Simulation summary

SCAN gives NaLiO8Cl2 in Amm2 (remark: doubtful: the cell isn't fully relaxed) a formation energy per atom of -0.69 eV/atom.

GGA-PBEsol gives the MnS(001) surface in Fm-3m (9.9 Å film) (remark: not the ground state) a magnetic moment of 2.13 Bohr magnetons per atom.

SevenNet-l3i5 (machine-learned potential) predicts that diamond cubic Si in Fd-3m has a cell volume per atom of 20.4 Å^3/atom. As measured, it has a volume of 20.02 Å³/atom (298 K, diffraction).

GGA-PBEsol predicts that the AgInSn(11-20) surface in P3m1 (5.0 Å film) has a surface energy σ of 0.56 J m-2.

HSE gives ordered Cd0.8Hg0.2S in Cm a theoretical width of the largest electronic gap close to EF of 1.481 eV and a theoretical electronic gap between occupied and empty levels of 1.481 eV.

DFT-LDA gives a 2D form of CdCl2-type NiI2 (2 layers) (remark: not the ground state) a valence band maximum below the vacuum level of 5.26 eV.

HSE06@PBE predicts that the (001) surface of rutile SnO2 in P42/mnm (6.4 Å film) has an E_vac − E_CBM of 5.91 eV. Experimentally, SnO2 (P42/mnm) has an electron affinity of 4.8 eV.

GGA-PBEsol predicts that the C1b NiMnSb(110) surface (8.2 Å film) has a magnetic moment of 1.33 Bohr magnetons per atom.

GGA-PBEsol predicts that a neutral As vacancy in Ba4As3 in I-43d (28-atom cell) has an average outward breathing displacement of the defect's nearest neighbours of 0.201 angstrom and a largest displacement of a host atom of 0.240 angstrom.

GGA-PBE gives SnSi4C3Ge2 in Cm a DOS within ~0.4 eV of EF of 0.167 states/eV per atom.

GGA-PBE predicts that In2Al2As2SbP in Pm has a lattice constant a of 6.012 angstrom, a b-axis length of 4.251 angstrom, a lattice parameter c of 8.510 angstrom and a β angle of the conventional unit cell of 90.31 °.

GGA-PBEsol gives NiCuAl5 in R3m a DOS within ~0.4 eV of EF of 0.390 states/eV per atom.

DFT-LDA gives the Cu3Sn(0001) surface in P6_3/mmc (8.4 Å film) (remark: doubtful: it includes the strain energy of another functional's geometry) a surface energy σ of 1.53 J m-2.

HSE06@PBE predicts that the (11-20) surface of CsRbH2 in R-3m (8.8 Å film) has a valence band maximum below the vacuum level of 3.78 eV.

rSCAN gives a 2D form of ordered PtTe1.25S0.75 (remark: doubtful: it includes the strain energy of another functional's geometry) an enthalpy of mixing from the two-dimensional end members PtTe2 and PtS2 of the same structure type of 43.44 meV/atom.

r²SCAN gives PbSb2O6-type CaSb2O6 in P-31m a formation energy per atom of -2.14 eV/atom.

EAM (force field) predicts that TaMo2 in Cmcm has a cell volume per atom of 16.3 Å^3/atom.

PBE+rVV10L gives a (010) film of FeNiB2 (about 7 Å thick (on the ordered crystal's own axes)) a magnetic moment of 0.31 Bohr magnetons per atom.

GGA-PBE predicts that a (100) slab of LaCoSi (about 8 Å thick (on the ordered crystal's own axes)) has a DOS within ~0.2 eV of EF of 0.598 states/eV per atom.

PBEsol+D3(BJ) predicts that Ga8P5N3 in I-4m2 has a theoretical E_gap of 0.00 eV.

HSE gives the PbSnSTe(11-20) surface in R3m (4.3 Å film) a theoretical E_gap of 1.72 eV.

GGA-PBEsol predicts that ordered W0.5Mo0.5O3 in P4cc has a cell volume per atom of 13.5 Å^3/atom.

MS2 predicts that a 2D form of ordered Mg0.5Hg0.5I2 in P2_1/m (1 layer) has a directional harmonic mean hole mass ⟨1/mh*⟩⁻¹ of 0.764 mₑ.

GGA-PBE predicts that ordered In0.75Al0.25Sb in Pmm2 has a lattice constant a of 4.613 angstrom, a b-axis length of 9.247 angstrom, a lattice parameter c of 6.529 angstrom, a volumetric mass density of 5.119 g/cc, a mean NN distance of 2.787 angstrom and an average bond length from Sb to its 4 closest atoms of 2.829 angstrom.

DFT-LDA gives ZrN in Immm a DOS within ~0.4 eV of EF of 0.336 states/eV per atom.

GGA-PBE gives HfNbC2 in P4/mmm a DOS within ~0.4 eV of EF of 0.276 states/eV per atom.

MACE-MPA-0 (machine-learned potential) gives neutral bismuth on the scandium site (Bi_{Sc}) in a sheet of ScGeBiTe4 (28-atom cell, from the pure elements) a defect formation enthalpy ΔHf of 2.39 eV.

HSE06@PBE gives the CdZn2Te3(100) surface in I-4m2 (4.4 Å film) a valence band maximum below the vacuum level of 5.74 eV.

PBE+D3(BJ) gives a 2D form of Al2InGaSe4 (remark: doubtful) an E_vac − E_CBM of 3.90 eV.

GGA-PBE gives the (100) surface of RuIrCo in Imm2 (4.0 Å film) a surface energy σ of 2.76 J m-2.

vdW-DF-cx predicts that the ordered Ge0.5Si0.5O2(010) surface in Cmmm (6.2 Å film) has a surface energy σ of 1.21 J m-2.

GGA-PBEsol gives Ga2AlP2As in Cm a cell volume per atom of 21.0 Å^3/atom.